Crystal; Functional; Atomic volume [Å³/atom]; experiment
fcc Ti; PBE; 17.3; Ti (P63/mmc): volume = 17.66 Å³/atom (diffraction)
α-cristobalite SiO2; SevenNet-l3i5 (machine-learned potential); 15.4; volume = 14.40 Å³/atom (338 K, diffraction)